GaLaO (P4/nmm)
functional: PBEsol
calculated Eg: 0.00 eV

CsBrCl₆ (C2/m)
functional: r2SCAN
remark: doubtful
me*: 0.66 m0

SnTiCa₂PN₃ (Pm)
functional: HSE06
calculated direct band gap: 0.936 eV

Pb3Cd2S5 (R3m)
functional: r2SCAN+rVV10
me*: 0.27 m0

hexagonal GaInO₃, +2.25% shear deformation between [112̄0] and [0001]
functional: HSE06
remark: doubtful: the result may have an error that comes from the set-up or the analysis
calculated Eg: 3.26 eV
experiment: unstrained GaInO3 (β-Ga2O3 type, C2/m): band gap 3.3 eV (approximate)

GeSe (P6₃/mmc), under 2 GPa pressure
functional: MS2
N(E) within ~0.2 eV of EF: 0.151 states/eV per atom
average vF: 6.571 10⁵ m/s

TaTi₂MgO₆ (R3), -1.6% biaxial strain parallel to (0001)
functional: r2SCAN
average volume per atom: 10.5 A^3/atom

TiPt2S2Se4 (Cm)
functional: HSE06+D3
calculated direct band gap: 1.188 eV

AlAuTi (P6₃/mmc), -1.5% biaxial strain parallel to (101̄0)
functional: PET-OMat-S (machine-learned potential)
ΔE vs. the undeformed cell: 5.348 meV/atom
avg. in-plane stress (+ = tension): -3.525 GPa

Rh₆NdGe₄ (P6̄m2), under 4 GPa pressure
functional: r2SCAN
a-axis lattice constant: 7.117 angstrom
c-axis length: 3.838 angstrom
crystallographic density Dx: 10.38 g/cm^3
mean nearest-neighbour (NN) spacing: 2.520 angstrom
d_min(Ge–first shell): 2.460 angstrom
maximum distance from Ge to its first-shell neighbors: 2.533 angstrom
experiment: Rh6NdGe4 (P-6m2) at ambient pressure: a = 7.144 Å (single crystal, single-crystal X-ray diffraction)

Fe₃PuB₂ (P6/mmm)
functional: PBEsol
remark: doubtful
average volume per atom: 10.4 A^3/atom

Ba₃C (Cmme)
functional: optB88-vdW
N(E) within ~0.2 eV of EF: 1.352 states/eV per atom

full-Heusler GaFeCo₂
functional: r2SCAN
elastic modulus C12: 161.6 GPa
elastic modulus C44: 152.4 GPa
largest on-site spin moment: 2.960 μB
Poisson's ratio (Hill): 0.278
polycrystalline P-wave velocity: 6.208 km/s
speed of sound (shear waves, polycrystal): 3.442 km/s

HfTiAu2Cu2In2 (I-4)
functional: MACE-MPA-0 (machine-learned potential)
average volume per atom: 18.0 A^3/atom

Ga₃Nb₂ (Cmcm)
functional: PBEsol
N(E) within ~0.2 eV of EF: 0.459 states/eV per atom

Nb₂Se₃ (P2₁/m)
functional: HSE06
calculated Eg: 0.00 eV
experiment: band gap 0 eV (a metal, no gap)

NbRuFeIn (F-43m)
functional: vdW-DF3-opt2
remark: without LO-TO splitting
ω_max(Γ): 230 cm^-1

Al₆AsN₅ (P31m)
functional: LAK
me*: 0.31 m0

Al₃B₃P₄As₂ (P3m1)
functional: r2SCAN
bulk modulus B: 104 GPa

Ge₃Si₂C (Cm), +2% biaxial strain parallel to (001)
functional: PBEsol
N(E) within ~0.2 eV of EF: 0.090 states/eV per atom
ΔE vs. the undeformed cell: 8.269 meV/atom
avg. in-plane stress (+ = tension): 3.810 GPa

Ag₃NO₃Se (R3c), uniaxial strain ∥ [11̄00]: +0.5%
functional: r2SCAN
calculated Eg: 0.90 eV

AlCuLuBaO₅ (P4mm)
functional: MACE-MPA-0 (machine-learned potential)
arithmetic mean of the Voigt and Reuss shear moduli: 61.92 GPa
Hill Young's modulus EH: 155.8 GPa
elastic modulus C11: 260.1 GPa
elastic modulus C12: 143.3 GPa
elastic modulus C13: 51.90 GPa
elastic modulus C33: 103.0 GPa

PtAu2AgIn2 (R3m), at 4.5 GPa
functional: r2SCAN+SOC
N(E) within ~0.2 eV of EF: 0.364 states/eV per atom

NbNaCs₂OF₅ (I4mm), uniaxial strain ∥ [110]: -1%
functional: SevenNet-0 (machine-learned potential)
ΔE vs. the undeformed cell: 0.202 meV/atom
uniaxial stress σ (positive in tension): -0.349 GPa

AgCuSe₃ (C2)
functional: HSE06
calculated Eg: 0.00 eV

IrCoGe₂ (P2₁)
functional: optB88-vdW
N(E) within ~0.2 eV of EF: 0.381 states/eV per atom

Cu₆Ge (R3̄m), under 6 GPa pressure
functional: r2SCAN
calculated Eg: 0.00 eV

AsS (Fm-3m)
functional: HSE06+D3(BJ)
remark: doubtful: it includes the strain energy of another functional's geometry
formation energy per atom: 0.24 eV per atom
experiment: AsS (β, realgar): formation enthalpy -31 kJ/mol (298.15 K)

CuIn2S4 (P63mc)
functional: vdW-DF
net magnetization: 0.00 μ_B/atom

SnSr₂Ba₂GeS₈ (Pm)
functional: PBEsol
remark: doubtful: two programs disagree under PBEsol
me*: 0.51 m0

InMgCl₅ (Immm)
functional: MS0
strong optical absorption onset E_onset at 10 μm⁻¹: 3.617 eV
reflectance R at λ = 589 nm: 9.068 %
refractive index at 589 nm: 1.862
optical extinction coefficient at a wavelength of 589 nm: 0.000
refractive index at 193 nm: 2.002
optical extinction coefficient at a wavelength of 193 nm: 0.894

SrPtAl (P213)
functional: PET-OMat-S (machine-learned potential)
formation energy per atom: -0.85 eV per atom